Calculated properties

When a neutral tin vacancy (site 2 of 6) in AuCuSn2 (P3m1) (36-atom cell) is calculated with r2SCAN, the density of states N(E) averaged over approximately EF ± 0.4 eV is 0.345 states/eV per atom. When rock-salt ScN is calculated with r2SCAN, the isotropic shear modulus μ (Hill approximation) is 167.4 GPa, the polycrystalline Young's modulus (Hill) is 397.5 GPa, the elastic constant C11 is 415.9 GPa, the elastic constant C12 is 109.6 GPa, the elastic constant C44 is 177.6 GPa and the ν (Hill average) is 0.187. We ran rigid-ion Morse (force field) on the (110) surface of rock-salt ZnO (Fm-3m) (10.7 Å film) and found that its surface energy is 1.94 J/m². We ran LDA on the (100) face of ZrNiSi2 (Pmn21) (3.8 Å film) and found that its theoretical bandgap energy is 0.00 eV. We ran MACE-MPA-0 (machine-learned potential) on a neutral silicon vacancy in VNiSi (F-43m) (24-atom cell, from the pure elements) and found that its E_form is 3.48 eV. We ran LDA on 2H-MoTe2 and found that its cell volume per atom is 23.7 A^3/atom. In experiments on it, the volume is 24.96 Å³/atom (diffraction). We ran PBE on a tin-on-sodium substitution in rock-salt NaH (1 in 16) (remark: doubtful: it includes the strain energy of another functional's geometry) and found that its ΔE_sub is 3.29 eV. We ran RPBE on the (100) face of IrCoSi2 (P21) (9.2 Å film) (remark: doubtful: it includes the strain energy of another functional's geometry) and found that its surface energy is 1.94 J/m². We ran PW91 on a tantalum-on-zirconium substitution in Zr2BC (R-3m) (1 in 14) (remark: doubtful: it includes the strain energy of another functional's geometry) and found that its ΔE_sub is -0.22 eV. When an arsenic-on-sulfur substitution (next to 1 Hg and 3 Zn) in ordered Cd0.25Hg0.25Zn0.5S (P3m1) (under +2.4% of biaxial strain in the (0001) plane, 6.25% As) is calculated with PW91, the theoretical maximum gap around the Fermi energy is 0.692 eV and the theoretical electronic gap between occupied and empty levels is 0.000 eV. When a neutral S vacancy (site 2 of 2) in LiHS (Pcca) (48-atom cell) is calculated with AM05, the theoretical maximum gap around the Fermi energy is 3.622 eV and the theoretical electronic gap between occupied and empty levels is 3.622 eV. When neutral interstitial germanium in ordered Ge0.125Si0.875 (R3) (32-atom cell, Si-rich) is calculated with LDA (remark: doubtful: it includes the strain energy of another functional's geometry), the E_form is 1.18 eV. When Li4CuCoO4 (P2/m) is calculated with PBE, the lattice parameter a is 5.285 Å, the unit cell dimension b is 2.812 Å and the cell length c is 6.676 Å. We ran PBEsol on InAlO3 (R3c) and found that its cell volume per atom is 10.2 A^3/atom. We ran LDA on the (001) surface of Rh (Fm-3m) (23.0 Å film) and found that its density of states N(E) averaged over approximately EF ± 0.2 eV is 1.449 states/eV per atom. We ran PBEsol on a (0001)-cut slab of TaSi2 (about 9 Å thick, with Hf for the outermost Ta) and found that its density of states N(E) averaged over approximately EF ± 0.2 eV is 0.599 states/eV per atom.